Simulation summary

When orthorhombic La3Y3Hg3Mg2Al (Imm2) is calculated with GGA-PBEsol (remark: without LO-TO splitting), the maximum zone-center phonon frequency (no LO-TO splitting) is 231 cm^-1.

When MgK2ZnH5F (I4mm) is calculated with r2SCAN+D4 (remark: doubtful: the cell and its end members may not have kept one structure), the formation energy referenced to the Fm-3m phases of MgK2ZnF6 and MgK2ZnH6 is -7.296 meV atom⁻¹.

We ran HSE06 on trigonal NbW3RuC5 (P3m1) and found that its computed bandgap energy is 0.00 eV.

We ran HSE06 on orthorhombic Nb4Mo3Pt (Pmmm) ((001) in-plane biaxial strain of +1.5%) and found that its DOS within ~0.2 eV of E_F is 0.471 states/eV per atom, its E(ε) − E(0) is 8.010 meV atom⁻¹ and its mean in-plane stress σ_∥ (positive = tensile) is 5.178 GPa.

When rhombohedral Pb4SSe2Te (R3m) is calculated with HSE06, the atomic volume is 29.9 A^3/atom.

When tetragonal CaAuZn2Si (I4mm) is calculated with HSE06 (remark: without LO-TO splitting), the maximum zone-center phonon frequency (no LO-TO splitting) is 334 cm^-1.

When LaAuCuGa (R3m) is calculated with HSE12s+SOC, the DOS within ~0.2 eV of E_F is 0.542 states/eV per atom and the average electron speed at the Fermi level is 4.617 10⁵ m/s.

We ran GGA-PBEsol on Nb4Rh (I4/m) (remark: without LO-TO splitting) and found that its maximum zone-center phonon frequency (no LO-TO splitting) is 254 cm^-1.

We ran PBEsol+U on orthorhombic BaCa2ZnO4 (Cmmm) and found that its average electron effective mass is 0.65 m₀.

We ran GGA-PBEsol on trigonal Ta2NbW3C3 (P3m1) and found that its resistivity ρ at 300 K is 11.7 μΩ-cm.

When rhombohedral PbIrF6 (R-3) is calculated with SevenNet-l3i5 (machine-learned potential), the Voigt–Reuss–Hill shear modulus is 8.77 GPa, the Hill-averaged Young's modulus is 21.42 GPa, the elastic constant C11 is 21.87 GPa, the elastic constant C12 is 0.40 GPa, the elastic constant C13 is 13.51 GPa and the elastic constant C33 is 34.42 GPa.

When rhombohedral InGa5Sb6 (R3) ((0001) in-plane biaxial strain of +1%) is calculated with r2SCAN0, the computed smallest valence-to-conduction band gap at the same k-point is 1.214 eV.

Experimentally, unstrained PbTe (rocksalt, Fm-3m) has a smallest direct gap of 0.32 eV (300 K). We ran r²SCAN on hexagonal PbTe (P63/mmc) ((11-20) in-plane biaxial strain of -2.4%) (remark: doubtful: the gap is so narrow that the bands may be crossed or inverted) and found that its computed smallest valence-to-conduction band gap at the same k-point is 0.298 eV.

When cubic Li6PO5F (F-43m) is calculated with AFQMC, the cohesive energy of the solid is 4.613 eV per atom.

In experiments on V2AlC (P63/mmc), the formation enthalpy is -188 kJ/mol (give or take 0.037, at 298 K, from a reaction's equilibrium temperature). When V2AlC (R-3m) is calculated with r2SCAN+SOC, the enthalpy of formation is -0.52 eV per atom.

We ran r²SCAN on tetragonal MgSnN2 (I-42d) ([100] axis strained uniaxially by -1%) and found that its E(ε) − E(0) is 0.427 meV atom⁻¹ and its uniaxial stress (tension positive) is -0.890 GPa.

When rhombohedral Hf2TiSe6 (R-3) ((0001) in-plane biaxial strain of -1.5%) is calculated with r2SCAN+rVV10 (remark: doubtful: the gap is so narrow that the bands may be crossed or inverted), the computed bandgap energy is 0.11 eV.

When La2ZrNbGe2 (Immm) is calculated with r²SCAN, the min. optical phonon freq. at Γ (imag. as negative) is 72.36 cm^-1.

We ran mBJ on trigonal TlBiCl6 (P312) (lattice parameters set to InBiCl6 values) and found that its computed smallest valence-to-conduction band gap at the same k-point is 3.132 eV.

We ran RPA@r2SCAN on rhombohedral Rb2AuCl (R-3m) and found that its enthalpy of formation is -1.26 eV per atom.

When orthorhombic TiVSn2O8 (Immm) is calculated with r2SCAN+rVV10, the largest local spin magnetic moment μ_spin is 1.000 μ_B.

We ran TM on hexagonal Sc3Pd2Al3Si (P-62m) and found that its atomic volume is 17.3 A^3/atom.

When ZrPt2Cu (I4/mmm) (on the lattice of TiPt2Cu) is calculated with r²SCAN (remark: without LO-TO splitting), the maximum zone-center phonon frequency (no LO-TO splitting) is 248 cm^-1.

We ran SCAN on hexagonal RbCuTe (P-6m2) (lattice parameters set to KCuTe values) and found that its computed smallest valence-to-conduction band gap at the same k-point is 1.018 eV.

We ran G0W0+BSE on monoclinic CaN2Cl2 (C2/m) ((001) in-plane biaxial strain of +2.4%) and found that its E_X (lowest bright state) is 7.878 eV and its BSE refractive index at 589 nm is 1.545.

When tetragonal Zr4AgGa (I422) ([100] axis strained uniaxially by -0.8%) is calculated with r²SCAN, the computed bandgap energy is 0.00 eV.

When hexagonal YCu3B2 (P6/mmm) is calculated with r2SCAN+SOC, the enthalpy of formation is 0.01 eV per atom.

We ran r²SCAN on rhombohedral In4C3 (R-3m) and found that its DOS within ~0.2 eV of E_F is 0.025 states/eV per atom.

We ran r²SCAN on monoclinic MgPbSn4S6 (P2/m) and found that its bulk elastic modulus is 52 GPa.

We ran GGA-PBEsol on hexagonal BaSrZn4 (P6/mmm) (lattice parameters set to BaSrAu4 values) and found that its ρλ along the c-axis is 20.77 10⁻¹⁶ Ω m².

We ran optB86b-vdW on MgLu2Zn (Fm-3m) and found that its enthalpy of formation is -0.14 eV per atom.

As measured, unstrained BaO (Fm-3m) has a highest zone-centre phonon of 146 cm⁻¹ (infrared TO mode). When NiAs-type BaO (P63/mmc) ([1-100] axis strained uniaxially by +2.4%) is calculated with B3LYP (remark: without LO-TO splitting), the maximum zone-center phonon frequency (no LO-TO splitting) is 423 cm^-1.